DFT results

At the r²SCAN level, SmPd2Ga [Pnma] shows an incompressibility of 114 GPa. According to r²SCAN+rVV10, a corundum-type indium oxide(11-20) slab [R-3c] has a surface energy per unit area of 1.74 J m-2. According to r²SCAN, calibrated, NbSnTi2 [Cmcm] (element: Sn) has a ¹¹⁹Sn Mössbauer isomer shift of 1.50 mm/s. At the HSE06 level, Ca2GaGeN [P2_1/m] shows a calculated bandgap of 0.40 eV. According to Boltzmann equation in the hybrid HSE06, with Zn's mass set to 200.6, Mg3ZnTe4 [P-43m] (temperature: 300, grain: 20, mass of: Zn, mass: 200.6) has a relative coherence contribution to the lattice thermal conductivity at 300 K (BTE, HSE06, mass of one element modified) of 1.60 %, a HSE06-BTE ratio of four-phonon to total scattering for heat-conducting modes at T = 300 K, with the mass of one atomic species altered of 14.3 %, a MFP above which phonons carry half of the heat at 300 K (HSE06 Boltzmann transport, mass of one element altered) of 109.2 nm, an a-axis phonon thermal conductivity κph at T = 300 K from HSE06 Boltzmann transport with one element's mass artificially changed of 6.18 W m⁻¹ K⁻¹, a κph,b (300 K, HSE06 BTE, modified mass for one atomic species) of 6.18 W m⁻¹ K⁻¹ and a HSE06 phonon thermal conductivity in the c direction at 300 K from the Boltzmann transport equation with the mass of one atomic species changed of 6.18 W m⁻¹ K⁻¹. At the r²SCAN+rVV10 level, a La3STe2(10-12) slab [P-3m1] shows a surface energy per unit area of 0.62 J m-2. At the r²SCAN level, SrCd2In [Amm2] shows a formation energy of -0.39 eV/atom. At the r²SCAN level, Hf4Se [I-42d] shows a visible light transmittance of a film 10 nm thick of 20 %, a localized surface plasmon resonance quality factor −ε1/ε2 at 633 nm of 0.00, an optical reflectance for 633 nm light of 55 %, a reflectance difference between polarizations at 633 nm of 4 points, an avg. imaginary dielectric constant from band-to-band transitions (800–2500 nm) of 36.9 and a spectrally averaged (700–1350 nm) volume-normalised absorption of a small nanosphere in water of 4.0 μm² per μm³. At the ensemble Monte Carlo (on r²SCAN's valleys corrected by HSE06) level, GaAlP2 [P-4m2] shows a relative decrease in electron velocity between the peak-velocity field and twice that field of 14 %, an electron vd,max of 1.30 10⁷ cm/s, an electric field to reach 90% of the maximum electron drift velocity of 79 kV/cm, a μe along the field (Monte Carlo) of 380 cm2/V·s, a mean electron energy ⟨E⟩ (F = 100 kV/cm) of 0.167 eV and an average electron velocity over the first 50 nm at 100 kV/cm of 1.28 10⁷ cm/s. Experiment gives CdS (phase not stated) an ionisation energy of 6.7 eV (single crystal, (110) face, 1x1 surface). According to r²SCAN, a cubic cadmium sulfide(110) slab [F-43m] has a valence band maximum below the vacuum level of 6.26 eV. As measured, Cr2TeO6 (P42/mnm) has a linear thermal expansion coefficient of 4.79 10⁻⁶/K (powder, 295 to 973 K, high-temperature X-ray diffraction in vacuum). According to r²SCAN+U, Cr2TeO6 [P42/mnm] has a proportion of the positive part of the thermal expansion coefficient α at 300 K cancelled by phonons with Grüneisen parameter γ < 0, from r2SCAN with a Hubbard U correction of 0.00 % and an average linear thermal expansivity at T = 300 K from a full QHA calculation with r2SCAN+U of 4.3 ppm/K. At the r²SCAN level, InO14P4Sb [Pna2_1] shows a magnetization M of 0.00 μ_B/atom.